crystal; symmetry; case; functional; remark; result; experimental value
CdMg2Li6Si3Te12; I-4, no. 82; -; r2SCAN; -; "shear modulus 12 GPa; Young's modulus 31 GPa"; -
IrGaTeO6; P42nm, no. 102; temperature: 300; Boltzmann equation in r2SCAN; without scattering by electrons; "mean lattice thermal conductivity in r2SCAN at 300 K 22.5 W/(m K); lattice thermal conductivity in its worst direction at 300 K by the Boltzmann equation in r2SCAN 20.44 W/(m K); ratio of the best direction's lattice thermal conductivity to the worst's at 300 K by the Boltzmann equation in r2SCAN 1.31"; -
BiTa3O9; Pc; (010) surface; r2SCAN; -; ionization potential 7.51 eV; -
ZrDyB4; P6/mmm, no. 191; -; r2SCAN; -; resistivity at 300 K 9.2 μΩ cm; -
Al2W3(PO4)2S6; P321; -; r2SCAN+rVV10; -; "shear modulus 33 GPa; Young's modulus 84 GPa"; -
KSb; Pnma, no. 62; -; r2SCAN; -; volume 38.4 Å³ per atom; KSb (P21/c): volume = 37.39 Å³/atom (diffraction)
Sc2SnTe; R-3m; temperature: 300; self-consistent phonons (a learned potential corrected by r2SCAN+rVV10, on DFT's structure as the potential relaxed it when warm); -; "lowest static frequency in the superlattice at 300 K by SCPH in a potential corrected to r2SCAN 48 cm⁻¹; static frequency of the softest mode that doubles the cell at 300 K by SCPH in a potential corrected to r2SCAN 65 cm⁻¹; static frequency of the lowest optical mode at Γ at 300 K by SCPH in a potential corrected to r2SCAN 108 cm⁻¹; anharmonicity σ, with zero-point motion, at 300 K by SCPH in a potential corrected to r2SCAN 0.20; volume at 300 K by SCPH in a potential corrected to r2SCAN 25.73 Å³ per atom; vibrational free energy at 300 K by SCPH in a potential corrected to r2SCAN -31.4 meV per atom"; -
GaHg2Te3I; Pmn21, no. 31; temperature: 300; Boltzmann equation in r2SCAN+rVV10; -; "mean lattice thermal conductivity in r2SCAN with dispersion forces at 300 K 0.58 W/(m K); lattice thermal conductivity in its worst direction at 300 K by the Boltzmann equation in r2SCAN 0.50 W/(m K); ratio of the best direction's lattice thermal conductivity to the worst's at 300 K by the Boltzmann equation in r2SCAN 1.27; mean width of the phonons, as a share of their frequency, at 300 K by the Boltzmann equation in r2SCAN 3.39 %; share of the lattice thermal conductivity that is tunnelling between modes at 300 K by the Boltzmann equation in r2SCAN 10.51 %"; -
sinoite (disilicon dinitride oxide); -; -; r2SCAN; -; "density-of-states mass of the electrons 0.46 mₑ; density-of-states mass of the holes 2.93 mₑ; electrons' least distance to the next band, among the states near their edge 1.33 eV; electron mass in the lightest direction 0.44 mₑ; electron mass in the heaviest direction 0.50 mₑ; distance from the electrons' edge to the other spin's 0.00 eV"; -
MnZrF6·5H2O; C2, no. 5; -; PBEsol+U, of the electrons alone, at long wavelengths; -; "birefringence 0.033; refractive index 1.542"; -
RuTa2KTe3; P21/m, no. 11; -; r2SCAN; -; "plasma frequency along a 0.13 eV; plasma frequency along b 2.62 eV; plasma frequency along c 0.20 eV; ratio of the highest to the middle plasma frequency in r2SCAN 8.7"; -
Be3CuBS5; C2221, no. 20; -; r2SCAN; -; net magnetic moment 0.00 μB per atom; -
Ru3FeSi4(10-14) surface; R-3m, no. 166; no spin; r2SCAN; -; work function 4.66 eV; -
Be2SnGeP4; I-4; (123) surface; r2SCAN; may be polar; surface energy 1.12 J/m²; -
Be5Ti4Si3; P2/m, no. 10; -; r2SCAN; -; "density 3.78 g/cm³; cohesive energy 4.81 eV/atom; states at Fermi level 0.413 per eV per atom"; -
Cu2NiGeO4; C2/m; -; HSE06; -; calculated band gap 2.18 eV; -